{"formula": "ZrAuIn intermetallic", "sg": "F-43m", "case": "indium-site lead (PbIn), 1 in every 8 substituted", "xc": "r²SCAN+rVV10", "computed widest gap in the density of states around EF [eV]": 0.571, "computed electronic gap between occupied and empty levels [eV]": 0.000}
{"formula": "antiferrodistortive STO", "xc": "B3LYP", "computed widest gap in the density of states around EF [eV]": 3.639, "computed electronic gap between occupied and empty levels [eV]": 3.639, "measured": "band gap = 3.26 eV (perovskite, single crystal, 3 K, optical absorption)"}
{"formula": "BaSc2O4", "sg": "I41/amd", "xc": "r²SCAN0", "computed widest gap in the density of states around EF [eV]": 5.950, "computed electronic gap between occupied and empty levels [eV]": 5.950}
{"formula": "copper tin bromide (Cu₂SnBr₆)", "case": "isolated sheet", "xc": "HISS", "computed widest gap in the density of states around EF [eV]": 3.040, "computed electronic gap between occupied and empty levels [eV]": 1.998}
{"formula": "ilmenite CdSnO3", "sg": "R-3", "case": "V substituting for Sn, 1 in 8", "xc": "HSE06", "remark": "doubtful", "computed widest gap in the density of states around EF [eV]": 1.808, "measured": "undoped CdSnO3 (ilmenite, R-3): band gap = 3.07 eV"}
{"formula": "zircon-type scandium vanadate", "sg": "I4₁/amd", "case": "scandium-site lead (Pb_Sc), 1 in every 6 substituted", "xc": "PBE0", "remark": "doubtful: the run may have ended in a false, metastable or unconverged electronic or spin state", "computed widest gap in the density of states around EF [eV]": 1.921, "computed electronic gap between occupied and empty levels [eV]": 0.000, "net spin magnetization integrated over the cell [Bohr magnetons]": 0.500, "highest spin magnetic moment among all atomic sites [Bohr magnetons]": 0.123, "measured": "undoped ScVO4 (I41/amd): optical gap = 3.49 eV (77 K, lowest band of the luminescence excitation spectrum)"}
{"formula": "NaAuI4O12", "sg": "P1", "xc": "DD-RSH-CAM", "computed widest gap in the density of states around EF [eV]": 5.142, "computed electronic gap between occupied and empty levels [eV]": 5.142, "measured": "band gap = 2.6 eV"}
{"formula": "cristobalite-like GeSe2", "sg": "I-42d", "case": "Zn substituting for Ge, 25% Zn", "xc": "TASK", "computed widest gap in the density of states around EF [eV]": 1.320, "computed electronic gap between occupied and empty levels [eV]": 1.320, "measured": "undoped GeSe2 (amorphous): optical gap = 2.2 eV (optical absorption)"}
{"formula": "chalcopyrite copper aluminum sulfide", "case": "aluminum-site molybdenum (MoAl), 1 in every 8 substituted", "xc": "PBEsol", "remark": "doubtful", "computed widest gap in the density of states around EF [eV]": 0.425, "measured": "undoped CuAlS2 (chalcopyrite, I-42d): band gap = 3.49 eV (300 K, direct, electroreflectance)"}
{"formula": "orthorhombic CuGeO3", "sg": "Pmma", "xc": "r²SCAN+D3(BJ)-ATM", "remark": "not the ground state", "computed widest gap in the density of states around EF [eV]": 1.007, "computed electronic gap between occupied and empty levels [eV]": 1.007, "measured": "band gap = 3.5 eV (orthorhombic chain germanate, optical absorption)"}
{"formula": "Ga₂Al₂AsSb₃", "sg": "Pm", "xc": "r2SCAN", "computed widest gap in the density of states around EF [eV]": 0.744, "computed electronic gap between occupied and empty levels [eV]": 0.744}
{"formula": "BaTeI", "sg": "C2/m", "xc": "HSE06", "computed widest gap in the density of states around EF [eV]": 1.763, "computed electronic gap between occupied and empty levels [eV]": 1.763}
{"formula": "zinc telluride (ZnTe)", "sg": "P6₄22", "xc": "PBEsol", "computed widest gap in the density of states around EF [eV]": 0.458, "computed electronic gap between occupied and empty levels [eV]": 0.458, "measured": "ZnTe (F-43m): band gap = 2.26 eV (298 K)"}
{"formula": "ordered ZnS₀.₈₇₅Se₀.₁₂₅", "sg": "P-4m2", "case": "zinc-site cadmium (CdZn) (site 2 of 4), 6.25% Cd doping", "xc": "r²SCAN+D3(BJ)", "computed widest gap in the density of states around EF [eV]": 2.440, "computed electronic gap between occupied and empty levels [eV]": 2.440}
{"formula": "tungsten(VI) oxide (WO₃)", "sg": "P2₁2₁2₁", "xc": "B3LYP+SOC", "computed widest gap in the density of states around EF [eV]": 3.178, "computed electronic gap between occupied and empty levels [eV]": 3.178, "measured": "WO3 (P21/c): band gap = 2.6 eV (n-type)"}
{"formula": "zinc-blende CdSe", "sg": "F-43m", "xc": "HSE12s", "computed widest gap in the density of states around EF [eV]": 1.587, "computed electronic gap between occupied and empty levels [eV]": 1.587, "measured": "band gap = 1.7 eV (zincblende, 300 K)"}